{"compound": "LaCuSbO", "space_group": "P4/nmm", "method": "r²SCAN", "density of states within about 0.4 eV of the Fermi energy [states/eV per atom]": 0.317}
{"compound": "rhombohedral Li4InGa3Se8 (lithium indium gallium selenide)", "space_group": "R3m", "method": "MACE-MPA-0+D3(BJ) (machine-learned potential)", "cell volume per atom [Å3/atom]": 23.5}
{"compound": "AlB2-type NbB2", "system": "point defect V_B (q = 0), 24-atom host supercell", "method": "PBEsol", "density of states within about 0.4 eV of the Fermi energy [states/eV per atom]": 0.273}
{"compound": "rock-salt TaC", "space_group": "Fm-3m", "method": "PBEsol", "cell volume per atom [Å3/atom]": 11.0, "lab value": "volume = 11.04 Å³/atom (diffraction)"}
{"compound": "monoclinic ordered Sn0.25Ge0.75S", "space_group": "Pm", "system": "point defect Sn_Ge (q = 0) (site 3 of 3), 32-atom host supercell", "method": "LDA", "calculated widest DOS gap near the Fermi level EF [eV]": 0.772, "calculated electronic gap between occupied and empty levels [eV]": 0.772, "lab value": "Sn0.25Ge0.75S (Pnma): band gap = 1.4 eV (nanostructure, diffuse reflectance)"}
{"compound": "AgCd", "space_group": "Pm-3m", "system": "(110) surface, 4.7 Å film", "method": "LDA", "calculated energy band gap [eV]": 0.00, "lab value": "bulk AgCd (Pm-3m): band gap = 0 eV (metallic, no gap)"}
{"compound": "rhombohedral LiAl intermetallic", "space_group": "R-3m", "system": "point defect V_Li (q = 0), 32-atom supercell at +2% equibiaxial strain parallel to (111), Li-rich growth conditions", "method": "PBE", "remark": "doubtful: it includes the strain energy of another functional's geometry", "formation energy E_f [eV]": 0.42}
{"compound": "tetragonal SnPb3O4 (tin lead oxide)", "space_group": "I4mm", "system": "sheet, 3-layer slab", "method": "rVV10", "average nearest-neighbor distance ⟨dNN⟩ [angstrom]": 2.294, "thickness between the outermost atoms [angstrom]": 12.65, "average layer spacing d_avg [angstrom]": 5.090}
{"compound": "rhombohedral Tl3GaAl4 intermetallic", "space_group": "R-3m", "method": "MACE-MPA-0 (machine-learned potential)", "cell volume per atom [Å3/atom]": 23.0}
{"compound": "cubic GaN", "system": "(110) face, 20.7 Å thick", "method": "HSE06@PBE", "ionization potential [eV]": 6.62, "lab value": "GaN (P63mc): ionisation energy = 7.5 eV (p-type; sum of electron affinity and band gap)"}
{"compound": "hexagonal Be3Ga intermetallic", "space_group": "P-6m2", "method": "r²SCAN", "calculated energy band gap [eV]": 0.00}
{"compound": "tetragonal RuCuAl4 intermetallic", "space_group": "I422", "method": "SevenNet-0 (machine-learned potential)", "formation energy per atom [eV/atom]": -0.43}
{"compound": "delta′-NbN", "space_group": "P63/mmc", "system": "point defect V_Nb (q = 0), 36-atom host supercell", "method": "PBE", "density of states within about 0.4 eV of the Fermi energy [states/eV per atom]": 0.272}
{"compound": "Na3Sc3Ag6As4P2", "space_group": "P321", "method": "PET-MAD-S 1.6 (machine-learned potential)", "bulk elastic modulus [GPa]": 62}
{"compound": "tetragonal TlInTe2", "space_group": "I4/mcm", "method": "r²SCAN", "bulk elastic modulus [GPa]": 23, "lab value": "bulk modulus = 19.4 GPa (tetragonal TlSe-type (B37), powder, high-pressure synchrotron XRD)"}
{"compound": "AlGa3N4", "space_group": "Cm", "system": "(010) surface, 7.9 Å film", "method": "PET-OMat-S (machine-learned potential)", "specific surface energy [J m⁻²]": 1.82}
{"compound": "WMoTe4", "space_group": "Cm", "system": "sheet, 1 layer", "method": "LDA", "ionization potential [eV]": 5.04}
{"compound": "orthorhombic Li2CuO2 (lithium copper oxide)", "space_group": "Immm", "system": "(010) face, 5.5 Å thick", "method": "MACE-MPA-0 (machine-learned potential)", "specific surface energy [J m⁻²]": 0.67}
{"compound": "orthorhombic Li2AgCl3 (lithium silver chloride)", "space_group": "Immm", "method": "PBE", "calculated minimum direct band gap [eV]": 3.570}
{"compound": "triclinic PbSnSe2 (lead tin selenide)", "space_group": "P1", "system": "point defect Bi_Pb (site 1 of 3), substituted fraction x = 1/6", "method": "PBE", "calculated electronic gap between occupied and empty levels [eV]": 0.000}
{"compound": "monoclinic Mg2SnSiN4", "space_group": "C2", "system": "point defect Ge_Si, substituted fraction x = 1/4", "method": "PBEsol", "ΔE_sub [eV]": 2.30}
{"compound": "GaCo intermetallic", "system": "(110) film, about 12 Å thick, with hafnium in place of the outermost gallium", "method": "LDA", "total magnetic moment per atom [μB/atom]": 0.00}
{"compound": "orthorhombic ordered Mg0.8Zn0.2O", "space_group": "Immm", "method": "PBEsol", "directional harmonic mean hole mass ⟨1/mh*⟩⁻¹ [m₀]": 2.150, "polycrystalline shear modulus in the Voigt-Reuss-Hill approximation [GPa]": 110.7, "E_VRH [GPa]": 270.7, "Poisson's ratio (Voigt–Reuss–Hill average)": 0.223, "longitudinal sound velocity vl (polycrystalline) [km/s]": 8.524}
{"compound": "monoclinic ordered W0.5Mo0.5Se2", "space_group": "Cm", "system": "sheet, 1-layer", "method": "PBE0@PBE", "electron affinity χ [eV]": 2.98}
{"compound": "orthorhombic NiGe", "space_group": "Pnma", "method": "r²SCAN+rVV10", "cell volume per atom [Å3/atom]": 13.1, "lab value": "volume = 13.40 Å³/atom (diffraction)"}
{"compound": "rhombohedral Al4P2AsSb", "space_group": "R3m", "system": "point defect Te_Sb, substituted fraction x = 1/4", "method": "PBE", "cell length a [angstrom]": 4.060, "c-axis lattice parameter [angstrom]": 39.69, "average distance from the impurity site to the 4 nearest atoms [angstrom]": 2.707, "ΔV_atom/V_atom [%]": -0.307}
{"compound": "tetragonal AgCuIn4 intermetallic", "space_group": "I422", "system": "(100) face, 10.3 Å thick", "method": "vdW-DF-cx", "electron work function [eV]": 3.76}
{"compound": "TiVFe2", "space_group": "P4/mmm", "system": "Sc substituting for Ti, under +1% of biaxial strain in the (001) plane, 12.5% Sc", "method": "PBEsol", "density of states within about 0.4 eV of the Fermi energy [states/eV per atom]": 0.896, "spin polarisation in the vicinity of the Fermi level [%]": 35.09, "net magnetic moment of the simulation cell (spin only) [μB]": 4.849, "largest on-site spin moment [μB]": 0.533}
{"compound": "Al2O3", "system": "(0001) film, about 9 Å thick, with In for the outermost Al", "method": "HSE06@PBE", "ionization potential [eV]": 5.79}
{"compound": "trigonal SnSTe", "space_group": "P3m1", "system": "point defect Te_S (q = 0) (site 1 of 2), 24-atom host supercell", "method": "PBE+D3(BJ)", "mean outward displacement of first-shell atoms from the defect site [angstrom]": 0.060, "largest displacement magnitude among host-lattice atoms [angstrom]": 0.143}
{"compound": "LiFeP", "space_group": "P4/nmm", "system": "Mn substituting for Fe, 1 in 8", "method": "PBEsol", "ΔE_sub [eV]": 0.30}
{"compound": "Ti2AlN", "space_group": "P63/mmc", "system": "neutral Ti vacancy, 32-atom cell", "method": "PBE", "density of states within about 0.4 eV of the Fermi energy [states/eV per atom]": 0.443}